DFT results

With DFT (r2SCAN), we obtain for MgZn3O4 (space group Cm) (-2.4% biaxial strain in the (100) plane) an energy relative to the unstrained cell of 9.610 meV/atom and a mean in-plane stress, positive in tension of -5.548 GPa. With revTPSS, we obtain for Sn2GeSiO8 (space group Imm2) a hole mass (harmonic mean over directions) of 1.355 m_e. Calculations on orthorhombic TaScCa2O6 (space group No. 25) with DFT-LDA yield a computed smallest direct gap of 2.848 eV. With AM05, we obtain for cuprite dicopper oxide (remark: without LO-TO splitting) a highest zone-center phonon of 649 cm⁻¹. Experimentally, Cu2O (Pn-3m) has a highest zone-centre phonon of 605 cm⁻¹ (cuprite, single crystal, infrared reflectance with Kramers-Kronig transformation). Calculations on rhombohedral magnesium silicon nitride (MgSiN2) (space group No. 160) with PET-OMat-S (machine-learned potential) yield a volume of 11.1 Å³ per atom. Calculations on a two-dimensional (2D) nanosheet of GeBi2Te4 (under an in-plane biaxial strain of +3%) with DFT (PBE) (remark: without LO-TO splitting) yield a highest zone-center phonon of 137 cm⁻¹. Calculations on orthorhombic InSbTe3 (space group No. 71) (external pressure of 4 GPa) with DFT (PBE) (remark: doubtful) yield a density of states within about 0.2 eV of the Fermi level of 0.360 states/eV per atom. With DFT-LDA, we obtain for trigonal Ga2BaH2 (space group No. 164) a density of states within about 0.2 eV of the Fermi level of 0.059 states/eV per atom. With DFT (PBEsol), we obtain for orthorhombic AlMo2N3 (space group No. 71) (external pressure of 8 GPa) a density of states within about 0.2 eV of the Fermi level of 0.284 states/eV per atom. With DFT (r2SCAN), we obtain for HfZr3O8 (space group Pmm2) (remark: doubtful) a hole mass (harmonic mean over directions) of 1.598 m_e. With DFT-LDA, we obtain for orthorhombic ScB2As3 (space group No. 36) (external pressure of 16 GPa) a density of states within about 0.4 eV of the Fermi level of 0.277 states/eV per atom. Calculations on monoclinic Fe2LiP2O8 (space group No. 8) with DFT (r2SCAN) yield a largest spin moment on one atom of 4.080 μB. Calculations on tetragonal NbTaK2S6 (space group No. 123) with DFT (PBEsol) (remark: doubtful: it includes the strain energy of another functional's geometry) yield a formation energy of -1.03 eV per atom. Calculations on a two-dimensional (2D) nanosheet of Sb2SeTe2 (uniaxial strain of -1.5% parallel to the shortest primitive vector) with PBE0@PBE yield a computed smallest direct gap of 1.692 eV. With MACE-MPA-0 (machine-learned potential), we obtain for cubic Hg2Os2O7 (space group No. 227) a volume of 12.8 Å³ per atom. With MS2, we obtain for a sheet of WMoSe4 an electron affinity of 3.95 eV. With DFT (PBEsol), we obtain for SrCaTi2O6 (space group I-42m) (-0.8% biaxial strain in the (001) plane) a computed smallest direct gap of 2.260 eV. With DFT (PBE), we obtain for orthorhombic NbTaP2 (space group No. 44) (biaxial ε_∥ = +1%, (100) plane) an energy relative to the unstrained cell of 3.197 meV/atom and a mean in-plane stress, positive in tension of 3.090 GPa. Calculations on rhombohedral GaB3N2As2 (space group No. 160) with PET-OMat-S (machine-learned potential) yield a lowest optical phonon at the zone centre (negative if imaginary) of 104.1 cm⁻¹. Calculations on trigonal Ga2Hg2Se3Te (space group No. 156) with PET-OMAD-S (machine-learned potential) (remark: doubtful: it includes the strain energy of another functional's geometry) yield a formation energy of -0.18 eV per atom. With DFT (PBE), we obtain for trigonal Zn2CdO3 (space group No. 156) (biaxial ε_∥ = -2%, (0001) plane) a volume of 13.4 Å³ per atom. With DFT (PBE), we obtain for hexagonal SnTi2 (space group No. 194) a volume of 18.6 Å³ per atom. As measured, SnTi2 (P63/mmc) has a volume of 17.81 Å³/atom (diffraction). Calculations on L12 In3Y with DFT-LDA yield a longitudinal speed of sound in a polycrystal of 3.797 km/s, a transverse speed of sound in a polycrystal of 2.046 km/s and an elastic Debye temperature of 239.0 K. With DFT (PBEsol), we obtain for tetragonal SnInTe2 (space group No. 123) a lowest optical phonon at the zone centre (negative if imaginary) of 30.01 cm⁻¹. With DFT (r2SCAN), we obtain for MgTiO3 (space group Pm-3m) (remark: without LO-TO splitting) a highest zone-center phonon of 646 cm⁻¹. Experiment gives MgTiO3 (R-3) a highest zone-centre phonon of 714 cm⁻¹ (powder, 293 K, Raman spectroscopy). With DFT (r2SCAN), we obtain for a two-dimensional (2D) nanosheet of MoReS4 (-0.8% in-plane uniaxial strain perpendicular to the shortest lattice vector) a work function of 4.57 eV. With DFT (PBE), we obtain for hcp iron (space group No. 194) a density of states within about 0.2 eV of the Fermi level of 1.188 states/eV per atom and a mean Fermi velocity of 3.749 10⁵ m/s. Calculations on Bi2O3 (space group P-3m1) with PBE+D4 yield a volume of 15.7 Å³ per atom. In experiments on Bi2O3 (P-421c), the volume is 16.91 Å³/atom (diffraction). With DFT-LDA, we obtain for GeSnO2 (space group Cmc21) (on the lattice of CdSnO2) a computed band gap of 1.10 eV. With DFT (PBEsol), we obtain for tetragonal MoWN (space group No. 109) (+1% strain applied along the [110] axis) a mean transverse strain of -0.324 %. With DFT (PBE), we obtain for K2Se3 (space group Cmc21) (-2% biaxial strain in the (010) plane) an electron effective mass of 0.54 electron masses. Calculations on trigonal Al3CuNiCo (space group No. 156) with MACE-MPA-0 (machine-learned potential) (remark: without LO-TO splitting) yield a highest zone-center phonon of 325 cm⁻¹.